Computed values

crystal  symmetry  system  method  remark  result  experiment
Si₅CGe₄(11-20) slab  R3m  3.8 Å film  PBEsol  -  nearest-neighbor distance averaged over all atoms 2.193 Å; vertical distance between the film's topmost and bottommost nuclei 2.749 Å; minimum distance between any two atoms 1.830 Å  -
YRh₂Si₂(100) slab  I4/mmm  6.0 Å film  r2SCAN  -  D(E) averaged from about 0.2 eV below to about 0.2 eV above EF 0.545 states/eV per atom  -
ordered La₂S₁.₅Se₁.₅  Pmc2₁  -  PBE+D3  doubtful: it includes the strain energy of another functional's geometry  formation enthalpy -2.15 eV atom⁻¹  -
Sr2AgAuBi2  P-6m2  (11-20) surface, 4.9 Å film  PBE+D3(BJ)  -  ionization potential 3.83 eV  -
Cd2HgS3  P3m1  -  r2SCAN  -  elastic stiffness coefficient c44 13.99 GPa; ν_VRH 0.376; polycrystalline longitudinal sound velocity 3.803 km/s; polycrystalline transverse sound velocity 1.696 km/s; θD^el 193.2 K  -
HfS₂  -  sulfur-site chlorine in a sheet, 1 in 24  PBE  doubtful  net spin magnetic moment per cell 0.250 Bohr magnetons; max. atomic spin moment ms 0.013 Bohr magnetons  -
ordered InSe₀.₅S₀.₅  R3m  freestanding sheet, 4 layers  PBE0@PBE  doubtful  electron affinity (EA) 4.71 eV  -
Ru₂HgSi  P4/mmm  -  PET-OMat-S (machine-learned potential)  without LO-TO splitting  top zone-centre optical mode 315 cm^-1  -
CdI2-type MgBr₂  -  -  PBEsol+D3(BJ)  -  mean atomic volume 24.8 Å³ per atom  -
Ga₂AlN₂P  Cm  -  r2SCAN  doubtful: it includes the strain energy of another functional's geometry  formation enthalpy -0.56 eV atom⁻¹  -
Sb4Se3TeS2  Cm  -  PET-MAD-S 1.6+D3(BJ) (machine-learned potential)  -  formation enthalpy -0.27 eV atom⁻¹  -
Sb2Te3  -  neutral Te vacancy (3-fold site) in a sheet, under -2% of biaxial strain in its plane, 45-atom cell, Sb-rich  PBE  -  formation enthalpy 1.02 eV  -
ordered ZnIn₀.₅Al₁.₅O₄  Cm  neutral oxygen vacancy (site 2 of 8), 28-atom cell  PBE  -  average outward relaxation of the first-neighbor shell around the defect 0.045 Å; maximum host-atom displacement 0.638 Å  -
ordered Ge₀.₃₇₅Si₀.₆₂₅  Pm  neutral germanium vacancy (site 1 of 3), 32-atom cell  PW91  doubtful  net spin magnetic moment per cell 0.333 Bohr magnetons; max. atomic spin moment ms 0.108 Bohr magnetons  -
WReO₆  P4/mmm  -  PBE  -  unit-cell edge length a 3.813 Å; c 7.631 Å  -
SrCd2P2  -  (0001) film, about 15 Å thick (on the ordered crystal's own axes), with Zn for the outermost Cd  HSE06@PBE  -  ionization potential 5.37 eV  -
Na₃HF₂(001) slab  C2/m  6.3 Å film  HSE06@PBE  -  electron affinity (EA) 0.70 eV  -
TaGe₂(0001) slab  P6₂22  6.7 Å film  PBE  -  vacuum work function 4.36 eV  -
graphite (C)  P6₃/mmc  freestanding sheet, 5 layers  rev-vdW-DF2  doubtful  vacuum work function 4.49 eV  C (graphene, P63/mmc): work function = 4.5 eV (monolayer, UPS)
MgZrInC  P-6m2  carbon-site oxygen, 1 in 8  r²SCAN+rVV10  -  D(E) averaged from about 0.4 eV below to about 0.4 eV above EF 0.266 states/eV per atom  -
Bi3SbS2Te4  Cm  sheet, 1 layer  rev-vdW-DF2  -  cleaving energy 0.32 J m⁻²  -
GaP  -  (11-20) surface slab, about 8 Å thick, with Sb for the outermost P  HSE06@PBE  -  ionization potential 5.28 eV  -
Ga3PAsSb  P3m1  Sn substituting for Sb, 1 in 4  PBE  doubtful: the moment doesn't fit the electron count, so bands are partly filled on this k-mesh  net spin magnetic moment per cell 0.657 Bohr magnetons; max. atomic spin moment ms 0.118 Bohr magnetons  -
Ga3NAs2  P3m1  -  PBEsol  -  D(E) averaged from about 0.4 eV below to about 0.4 eV above EF 0.099 states/eV per atom  -
ordered LiAlSi₀.₅Ge₁.₅O₆  P1  -  SevenNet-0 (machine-learned potential)  -  polycrystalline transverse sound velocity 3.747 km/s; θD^el 563.8 K  -
Hf₂Zr₂N₃  R3m  neutral nitrogen vacancy (site 3 of 3), 28-atom cell  PBEsol  -  average outward relaxation of the first-neighbor shell around the defect 0.037 Å; maximum host-atom displacement 0.067 Å  -
BaNi₂AsP(100) slab  I4mm  4.0 Å film  PBEsol  -  D(E) averaged from about 0.2 eV below to about 0.2 eV above EF 0.479 states/eV per atom  -
AuPdSn₂  -  (11-20) surface slab, about 8 Å thick, with In for the outermost Sn  r2SCAN  -  D(E) averaged from about 0.2 eV below to about 0.2 eV above EF 0.469 states/eV per atom  -
Ti₂HfCN₂  Immm  -  r²SCAN+rVV10  -  D(E) averaged from about 0.2 eV below to about 0.2 eV above EF 0.320 states/eV per atom  -
ordered W₀.₅Mo₀.₅Se₁.₅Te₀.₅  P3m1  neutral tungsten vacancy, 24-atom cell, from the pure elements  PBE+D3(BJ)  -  formation enthalpy 4.80 eV  -
In₂AlPAs₂(010) slab  Cm  8.4 Å film  PET-MAD-S 1.6 (machine-learned potential)  -  surface energy 0.68 J m⁻²  -
CdI2-type PtSe₂  -  neutral platinum vacancy, 27-atom cell  LAK  -  D(E) averaged from about 0.4 eV below to about 0.4 eV above EF 0.217 states/eV per atom  -